PdGa2Br4Cl2 (space group I4/mmm) | PET-OMAD-S (machine-learned potential) | volume per atom 25.3 Å³/atom
Bi2TeO6 (space group Cmce) | MACE-MPA-0+D3(BJ) (machine-learned potential) | volume per atom 13.8 Å³/atom
Ge₃SbO₄F₃ (space group R3) | rev-vdW-DF2 | volume per atom 16.4 Å³/atom
PbNiBiF (space group P4/nmm), +1.5% uniaxial strain along [001] | GGA-PBEsol | volume per atom 20.0 Å³/atom
vacancy-ordered double perovskite cesium hexachloroplatinate (space group Fm3̄m) | WC | volume per atom 28.9 Å³/atom; vs observed: volume = 29.35 Å³/atom (diffraction)
C₁₃H₁₂N₂O₂ (space group P1̄) | r2SCAN+D4 | volume per atom 9.3 Å³/atom; vs observed: volume = 10.06 Å³/atom (298 K, diffraction)
Ta₂Pt (space group I4/mcm) | EAM (force field) | volume per atom 17.8 Å³/atom
PtNi3Ge4 (space group Pm) | BLYP | volume per atom 15.7 Å³/atom
Ta2MoFe (space group Fm-3m) | DFT-LDA | volume per atom 14.7 Å³/atom
Fe₇Pt₉ (space group I4/mmm) | HSE06 hybrid DFT (remark: not the ground state) | volume per atom 14.6 Å³/atom
alpha-mercurous molybdate | GGA-PBEsol | volume per atom 16.1 Å³/atom
Mg₃Cd₂ZnTe₆ (space group P4̄m2) | BEEF-vdW | volume per atom 34.9 Å³/atom
C₂₀H₁₀N₂ (space group P1̄), at 3 GPa | PET-OMAD-S+D3(BJ) (machine-learned potential) | volume per atom 8.4 Å³/atom; vs observed: C20H10N2 (P-1) at ambient pressure: volume = 10.24 Å³/atom (100 K, diffraction)
Sr2Zn2As3 (space group C2/m), -3.6% biaxial strain in the (001) plane | PET-OMAD-S (machine-learned potential) | volume per atom 22.3 Å³/atom; vs observed: unstrained Sr2Zn2As3 (C2/m): volume = 23.86 Å³/atom (173 K, diffraction)
ZrB₁₂ (zirconium dodecaboride) (space group Fm3̄m), +1.2% biaxial strain in the (111) plane | GGA-PBEsol | volume per atom 7.8 Å³/atom; vs observed: unstrained ZrB12 (Fm-3m): volume = 7.81 Å³/atom (140 K, diffraction)
GaSe (gallium selenide) (space group Pnnm) | DFT-LDA | volume per atom 22.2 Å³/atom; vs observed: GaSe (P63/mmc): volume = 24.13 Å³/atom (diffraction)